Calculated properties

## Sc-Mg compound ScMg2 (space group P-3m1, No. 164)
r2SCAN results
remark: the magnetic order is undecided
largest atomic moment: 0.35 μB
magnetisation: 0.09 T
size of the spin polarisation at Fermi level: 7 %
lead of parallel spins over the best other order: 2 meV per magnetic atom

## Si with 25% Ge, doped with 10^20 cm⁻³ Ga, grown at 400 °C
Our DFT code (r2SCAN) results
log10 of the holes per cm³: 20.00
acceptor level: 0.0320 eV
supersaturation: 0.202 eV

## potassium hexaiodoplatinate (space group P21/c, No. 14)
r2SCAN+rVV10 results
formation energy: -0.88 eV/atom

## 2H-silver aluminate(10-10) slab
band alignment in G0W0 (on r2SCAN's bands) results
ionisation energy by G0W0: 6.51 eV
electron affinity by G0W0 at the most stable face: 3.52 eV

## ScNi2Al (space group Fm-3m), neutral Ni vacancy
r2SCAN results
change of the net moment by a vacancy: 0.00 μB

## Ca-Cu-Al compound Ca3Cu7Al2 (space group R-3m, No. 166)
r2SCAN results
volume: 16.5 Å³/atom

## SrUO4 (space group R-3m)
r2SCAN results
calculated least direct gap: 2.62 eV

## K3BiO4 (potassium bismuth oxide) (space group I-42m, No. 121)
the learned potential PET-MAD, at its own relaxed structure and not DFT's results
volume in a learned potential, at its own relaxed structure: 22.99 Å³ per atom
formation energy in a learned potential, at its own relaxed structures: -1.368 eV per atom
energy above rivals in a learned potential, at its own relaxed structures: 79 meV per atom
experiment: K3BiO4 (P-1): volume 18.71 Å³/atom (diffraction)

## Ce-Ni-Sn compound CeNiSn (space group Pnma, No. 62)
r2SCAN results
remark: the magnetic order is undecided
magnetic moment: 0.00 μB/atom

## Sr-La-Al compound SrLaAl4 (space group Imm2, No. 44), interstitial H (H_{i})
r2SCAN results
binding energy of one added H atom: 0.54 eV
volume that one added H atom takes up: 3.4 Å³
change of the cell's net moment with one H atom added: -1.2 μB

## BaSn2H (space group P3m1), (11-21) surface
r2SCAN+rVV10 results
surface energy: 0.46 J/m2

## crystal of Cu2O with nitrogen doping of 10^18.3 per cm³, thermally annealed at 775 °C following 950 °C growth at anion share 1 under hydrogen at 10^−2 bar
VASP (PBEsol) results
remark: hydrogen from H2 or its compound with the anion, whichever gives it the lower chemical potential; in holes, at the solubility limit
log10 of the doping limit per cm³: 20.69

## 3C polytype of SiC containing 10^17.7 Al dopant atoms/cm³ after growth at 1725 °C in a 10^−1 bar hydrogen ambient with anion share 0.9
VASP (PBEsol with hybrid band edges) results
remark: hydrogen from H2 or its compound with the anion, whichever gives it the lower chemical potential
log10 of the holes per cm³: 17.64
log10 of the compensating charge per cm³: 14.87
supersaturation: -1.03 eV

## CdZrMo2S6 (cadmium zirconium molybdenum sulfide) (space group P63/m, No. 176)
r2SCAN results
density: 4.87 g/cm³
cohesive energy: 4.65 eV/atom

## +1.5%-strained surface terminated by HS–Si–Si(CH2)–CH3 dimers
PBE results
strain and crowding energy: 1.21 eV per dimer
ionisation energy: 4.27 eV

## CuBr containing 10^15.1 Li atoms/cm³, grown at 200 °C and anion richness 1 (0 = anion-poor, 1 = anion-rich)
HSE (33% exact exchange) defect energies in mass action results
log10 of the holes per cm³: 18.95
log10 of the compensating charge per cm³: 12.13
supersaturation: -0.613 eV

## Ca2DySi3 (calcium dysprosium silicide) (space group Cmcm, No. 63)
r2SCAN results
volume: 22.8 Å³/atom

## Pb8Zn3F22 (space group Pc)
r2SCAN results
calculated band gap: 4.61 eV

## GaP containing 1×10¹³ Zn atoms/cm³ and strained by +0.45%
VASP (r2SCAN) results
binding energy: 54.5 meV
rms radius: 2.13 nm
freeze-out temperature: 60.2 K

## Li8HgCd3Cl16 (lithium mercury cadmium chloride) (space group P2/m, No. 10)
r2SCAN+rVV10 results
density: 3.30 g/cm³
cohesive energy: 3.08 eV/atom

## H/Ge1Si1/H slab at an electron doping level of 5×10¹² cm⁻²
Our DFT code (LDA, rigid bands) results
Stark shift of the gap: 11 meV

## C15 ZrW2(1 0 0) slab
r2SCAN results
surface energy: 3.34 J/m2

## Rb4CdO3 (rubidium cadmium oxide) (space group R3c, No. 161)
r2SCAN results
volume: 25.8 Å³/atom

## orthorhombic perovskite calcium zirconate(0 0 1) slab
r2SCAN+rVV10 results
surface energy: 1.50 J/m2